1. zinc germanium nitride (ZnGeN2) (P21/c, no. 14), (010) surface plane, 15.9 Å slab: HSE06@PBE calculated energy band gap 2.92 eV; vs lab value: bulk ZnGeN2 (Pna21): band gap 3.2 eV
2. SnO2, sheet: PBEsol VBM depth below vacuum 8.40 eV
3. θ-aluminum oxide, (100) surface plane, 5.7 Å slab: PBE+D3(BJ) (remark: doubtful: it includes the strain energy of another functional's geometry) specific surface energy 0.96 J m-2; vs lab value: Al2O3 (phase not stated): mean surface energy 0.9 J/m²
4. α-Ti (P63/mmc), (0001) surface, 7.0 Å film: r2SCAN work function Φ 4.52 eV; vs lab value: work function 4.45 eV ((0001) face)